Calculated properties

PBEsol+DMFT at 600 K with no U on the anions gives Pb<sub>2</sub>MnTiO<sub>6</sub> (#107) (double counting: following, bands: pbesol, kelvin: 600, wavelength: 633) a paramagnetic band gap in the DMFT optical calculation of 1.6 eV, a reflectivity at 633 nm (DMFT) of 31 %, an optical absorption coefficient α at λ = 633 nm (DMFT) of 6.5 per μm, a DMFT absorption onset (α = 5 μm⁻¹) in the insulating state of 1.9 eV and a DMFT solar absorptance of an insulating film 200 nm thick of 40 %.
r²SCAN+rVV10 predicts that the (10-14) surface of KZn4As2P (R-3m) has a γ<sub>surf</sub> of 0.4 J/m².
r2SCAN gives HfSb (#198) a magnetic moment per atom of 0.0 μB per atom.
HSE06 gives TiSnSi<sub>2</sub>Se<sub>6</sub> (#163) a calculated bandgap energy of 1.1 eV.
r²SCAN+rVV10 predicts that SrCd<sub>2</sub>Sb<sub>2</sub> (#164) has a volume of 30 Å3/atom. When it is measured, the volume is 30.04 Å³/atom (diffraction).
PBEsol gives GdMnNi<sub>2</sub>Cu<sub>2</sub> (#44) a smallest principal value of the phonon-limited resistivity tensor at 300 K of 18.76 μΩ cm, a mean spin polarisation of the phonon-limited current of -38 %, an abs(mean current spin polarization), e–ph scattering only of 38 % and a largest phonon-limited transport spin polarisation along any direction of 39 %.
r²SCAN+rVV10 gives Cu<sub>2</sub>MgGeTe<sub>4</sub>(112) surface (#121) (remark: may be polar) a γ<sub>surf</sub> of 0.5 J/m².
r2SCAN gives Be<sub>5</sub>PtTe<sub>6</sub> (#131) an E<sub>form</sub> of -0.4 eV/atom.
r2SCAN predicts that Mo<sub>2</sub>Al<sub>2</sub>GeSi(001) surface (#99) has a γ<sub>surf</sub> of 1.2 J/m².
r²SCAN+U predicts that K<sub>6</sub>Cu<sub>5</sub>O<sub>6</sub> (#65) has a D<sub>calc</sub> of 3.24 g/cm³, a ΔE vs. competing phases of 23 meV/atom and a total DOS at the Fermi energy of 0.32 per eV per atom.
r2SCAN predicts that CaYMg2Sn2Bi2 (P4mm) has a bulk modulus K of 40 GPa.
HSEsol gives Ba<sub>3</sub>GaN<sub>3</sub> (#62) a calculated smallest direct band-gap energy E<sub>g</sub>,dir of 1.92 eV, a D<sub>calc</sub> of 5.62 g/cm³ and a ΔE vs. competing phases of 59 meV/atom.
r2SCAN gives β-CdTeO<sub>3</sub> a G of 26 GPa and a modulus of elasticity in tension of 68 GPa.
r2SCAN predicts that Ag<sub>2</sub>SiS<sub>3</sub> (#36) has a D<sub>calc</sub> of 4.42 g/cm³, a ΔE vs. competing phases of 12 meV/atom and a crystal binding energy relative to isolated atoms of 3.67 eV/atom. When Ag2SiS3 (monoclinic, P21/c) is measured, the density is 4.3988 g/cm³ (calculated from X-ray cell).
SCAN predicts that Tl<sub>2</sub>Nb<sub>2</sub>O<sub>7</sub> (#74) has an E<sub>form</sub> of -2.1 eV/atom.
r²SCAN+rVV10 gives BeIrSbSe<sub>2</sub> (#29) a bulk modulus K of 116 GPa.